When Mg3MnN (space group Pm-3m) is calculated with r2SCAN, the largest site-resolved magnetic moment is 4.29 Bohr magnetons, the magnetization is 0.60 T, the absolute value of the spin polarization at EF is 30 % and the E(lowest non-FM order) − E(FM) is 112 meV per magnetic atom.
We ran r²SCAN+rVV10 on Eu3Ga2F8 (space group I4/mmm) (remark: the magnetic order is undecided) and found that its largest site-resolved magnetic moment is 6.57 Bohr magnetons, its magnetization is 1.13 T, its absolute value of the spin polarization at EF is 95 % and its E(lowest non-FM order) − E(FM) is 0.0 meV per magnetic atom.
When MnTiO4 (space group I41md) is calculated with r²SCAN+U, the largest site-resolved magnetic moment is 2.57 Bohr magnetons, the magnetization is 0.00 T and the E(lowest non-FM order) − E(FM) is -3 meV per magnetic atom.
When Gd4C2H2Se (space group R-3m) is calculated with r2SCAN, the largest site-resolved magnetic moment is 6.95 Bohr magnetons, the magnetization is 0.00 T and the E(lowest non-FM order) − E(FM) is -1 meV per magnetic atom.
When Ba2TaMoO6 (space group R-3m) is calculated with r2SCAN, the largest site-resolved magnetic moment is 1.34 Bohr magnetons and the magnetization is 0.00 T.
When KVS2 (space group I-42d) is calculated with r2SCAN, the largest site-resolved magnetic moment is 1.71 Bohr magnetons, the magnetization is 0.22 T, the absolute value of the spin polarization at EF is 100 % and the E(lowest non-FM order) − E(FM) is 31 meV per magnetic atom.
When LiFe2AsO6 (space group Pmn21) is calculated with r²SCAN+U, the largest site-resolved magnetic moment is 3.94 Bohr magnetons.
We ran r2SCAN on Cd2Ir2O7 pyrochlore (remark: the magnetic order is undecided) and found that its largest site-resolved magnetic moment is 0.45 Bohr magnetons, its magnetization is 0.08 T and its absolute value of the spin polarization at EF is 30 %.
We ran r²SCAN+U on CsMnGaF6 (space group Imma) and found that its largest site-resolved magnetic moment is 4.22 Bohr magnetons, its magnetization is 0.00 T and its E(lowest non-FM order) − E(FM) is -8 meV per magnetic atom.
When Sc2MnAl3 (space group R-3m) is calculated with r2SCAN (remark: the magnetic order is undecided), the largest site-resolved magnetic moment is 3.41 Bohr magnetons, the magnetization is 0.00 T, the absolute value of the spin polarization at EF is 0.0 % and the E(lowest non-FM order) − E(FM) is -3 meV per magnetic atom.
In experiments on Fe2CoSi (F-43m), the saturation moment per atom is 1.22 μB (polycrystal, 5 K, SQUID magnetometry at 5 T). We ran r2SCAN on Fe2CoSi (space group P4/nmm) and found that its largest site-resolved magnetic moment is 2.79 Bohr magnetons, its magnetization is 1.52 T, its absolute value of the spin polarization at EF is 26 % and its E(lowest non-FM order) − E(FM) is 111.8 meV per magnetic atom.
When EuNbO4 (space group R-3m) is calculated with r2SCAN (remark: the magnetic order is undecided), the largest site-resolved magnetic moment is 5.98 Bohr magnetons, the magnetization is 1.00 T and the E(lowest non-FM order) − E(FM) is 0.0 meV per magnetic atom.
Experiment gives Mn2FeGa (tetragonal Heusler (D0_22-type), I4/mmm) a saturation moment per atom of 0.1775 μB (5 K, magnetometry). We ran r2SCAN on Mn2FeGa (space group Cmcm) (remark: the magnetic order is undecided) and found that its largest site-resolved magnetic moment is 3.35 Bohr magnetons, its magnetization is 1.97 T, its absolute value of the spin polarization at EF is 47 % and its E(lowest non-FM order) − E(FM) is 2 meV per magnetic atom.
We ran PBE on Eu2Lu4Zn3Al3 (space group I4/mmm) and found that its largest site-resolved magnetic moment is 6.79 Bohr magnetons, its magnetization is 0.00 T, its absolute value of the spin polarization at EF is 0.0 % and its E(lowest non-FM order) − E(FM) is -8 meV per magnetic atom.
We ran r2SCAN on CoCrMoO6 (space group P-421m) and found that its largest site-resolved magnetic moment is 2.30 Bohr magnetons, its magnetization is 0.40 T and its E(lowest non-FM order) − E(FM) is 1 meV per magnetic atom.
When Na4CrSe2Br3 (space group R-3m) is calculated with r2SCAN (remark: the magnetic order is undecided), the largest site-resolved magnetic moment is 3.09 Bohr magnetons, the magnetization is 0.00 T and the E(lowest non-FM order) − E(FM) is 0.0 meV per magnetic atom.